## SiO2 [Fd-3m], -2.4% uniaxial strain along [111]
GGA-PBEsol results
lattice parameter a: 7.410 angstrom
crystallographic density Dx: 1.963 g/cm³
avg. NN distance rNN: 1.601 angstrom
shortest Si nearest-neighbour distance: 1.594 angstrom
longest Si–neighbour distance in the first coordination sphere: 1.608 angstrom
average strain perpendicular to the loading direction: 0.663 %
experiment: unstrained SiO2 (high cristobalite (cubic), Fd-3m): density 2.21 g/cm³ (high-temperature form); unstrained SiO2 (high cristobalite, Fd-3m): a = 7.13 Å (high-temperature cubic phase)

## SnPtSe4, 2D form
GGA-PBEsol results
lattice parameter a: 3.754 angstrom
cell length b: 6.486 angstrom
avg. NN distance rNN: 2.539 angstrom
height difference Δz between the highest and lowest atoms: 3.000 angstrom
shortest Pt nearest-neighbour distance: 2.510 angstrom
longest Pt–neighbour distance in the first coordination sphere: 2.510 angstrom

## chalcopyrite MgSiN2 [I-42d], -1.2% equibiaxial strain in (001)
r²SCAN results
lattice parameter a: 4.532 angstrom
c-axis length: 8.157 angstrom
crystallographic density Dx: 3.187 g/cm³
avg. NN distance rNN: 1.830 angstrom
shortest Si nearest-neighbour distance: 1.748 angstrom
longest Si–neighbour distance in the first coordination sphere: 1.748 angstrom
experiment: unstrained MgSiN2 (Pna21): density 3.12 g/cm³ (X-ray density, X-ray powder diffraction)

## BaSnHf2O6 [Amm2]
GGA-PBE results
lattice parameter a: 8.362 angstrom
cell length b: 5.913 angstrom
c-axis length: 6.006 angstrom
crystallographic density Dx: 7.930 g/cm³
avg. NN distance rNN: 2.156 angstrom
shortest Ba nearest-neighbour distance: 2.862 angstrom

## W2CoNi [Pmmm], +1.5% biaxial strain in the (001) plane
GGA-PBE results
lattice parameter a: 2.710 angstrom
cell length b: 3.789 angstrom
c-axis length: 5.284 angstrom
crystallographic density Dx: 14.86 g/cm³
avg. NN distance rNN: 2.630 angstrom
shortest Co nearest-neighbour distance: 2.642 angstrom

## 1T-SnSe2 [P-3m1], -1.2% biaxial strain in the (0001) plane
PBE+D3(BJ) results
lattice parameter a: 3.789 angstrom
c-axis length: 6.076 angstrom
crystallographic density Dx: 6.082 g/cm³
avg. NN distance rNN: 2.714 angstrom
shortest Sn nearest-neighbour distance: 2.714 angstrom
longest Sn–neighbour distance in the first coordination sphere: 2.714 angstrom
experiment: unstrained SnSe2 (CdI2 type (C6), P-3m1): a = 3.811 Å; unstrained SnSe2 (trigonal, P-3m1): density 6.01 g/cm³

## ordered Mg0.5Zn0.5O [Pmm2]
GGA-PBEsol results
lattice parameter a: 3.005 angstrom
cell length b: 4.240 angstrom
c-axis length: 8.992 angstrom
crystallographic density Dx: 5.290 g/cm³
avg. NN distance rNN: 2.109 angstrom
closest interatomic contact involving zinc: 2.120 angstrom

## MnB2 [P6/mmm], +1.5% biaxial strain in the (0001) plane
GGA-PBEsol results
lattice parameter a: 3.032 angstrom
c-axis length: 2.854 angstrom
crystallographic density Dx: 5.594 g/cm³
avg. NN distance rNN: 1.920 angstrom
shortest Mn nearest-neighbour distance: 2.259 angstrom
longest Mn–neighbour distance in the first coordination sphere: 2.259 angstrom
experiment: unstrained MnB2 (P6/mmm): a = 3.005, c = 3.038 Å (diffraction), density 5.3 g/cm³

## InAl5P2As4 [Pmm2], +1.2% equibiaxial strain in (010)
GGA-PBEsol results
lattice parameter a: 4.060 angstrom
cell length b: 3.989 angstrom
c-axis length: 17.23 angstrom
crystallographic density Dx: 3.639 g/cm³
avg. NN distance rNN: 2.449 angstrom
shortest In nearest-neighbour distance: 2.538 angstrom

## rosiaite-type SrSb2O6
GGA-PBE results
lattice parameter a: 5.353 angstrom
c-axis length: 5.464 angstrom
crystallographic density Dx: 5.231 g/cm³
avg. NN distance rNN: 2.084 angstrom
experiment: a = 5.272, c = 5.366 Å

## α-GeTe [R3m]
rVV10 results
lattice parameter a: 4.271 angstrom
c-axis length: 11.14 angstrom
crystallographic density Dx: 5.667 g/cm³
avg. NN distance rNN: 2.875 angstrom
experiment: a = 4.163 Å (powder X-ray diffraction), density 6.19 g/cm³ (rhombohedral)

## InCuO [Cmme]
GGA-PBE results
lattice parameter a: 6.036 angstrom
cell length b: 8.378 angstrom
c-axis length: 4.445 angstrom
crystallographic density Dx: 5.743 g/cm³
avg. NN distance rNN: 2.025 angstrom

## HfSnP2I2 [Pm], -1% equibiaxial strain in (100)
PBE+D3(BJ) results
lattice parameter a: 6.140 angstrom
cell length b: 3.836 angstrom
c-axis length: 6.954 angstrom
crystallographic density Dx: 6.217 g/cm³
avg. NN distance rNN: 2.675 angstrom
shortest P nearest-neighbour distance: 2.541 angstrom

## HfTiZr2O8 [I-42m], +0.75% biaxial strain in the (001) plane
r²SCAN results
lattice parameter a: 5.071 angstrom
c-axis length: 10.38 angstrom
crystallographic density Dx: 6.675 g/cm³
avg. NN distance rNN: 1.987 angstrom
shortest Zr nearest-neighbour distance: 2.062 angstrom
longest Zr–neighbour distance in the first coordination sphere: 2.062 angstrom

## NiCu2Zn [P4/mmm]
GGA-PBEsol results
lattice parameter a: 3.538 angstrom
c-axis length: 3.641 angstrom
crystallographic density Dx: 9.150 g/cm³
avg. NN distance rNN: 2.502 angstrom
experiment: a = 3.635, c = 3.635 Å

## Ga7AlP3As5 [Cm], -0.8% equibiaxial strain in (001)
GGA-PBEsol results
lattice parameter a: 12.98 angstrom
cell length b: 3.915 angstrom
c-axis length: 13.73 angstrom
crystallographic density Dx: 4.745 g/cm³
avg. NN distance rNN: 2.384 angstrom
shortest As nearest-neighbour distance: 2.418 angstrom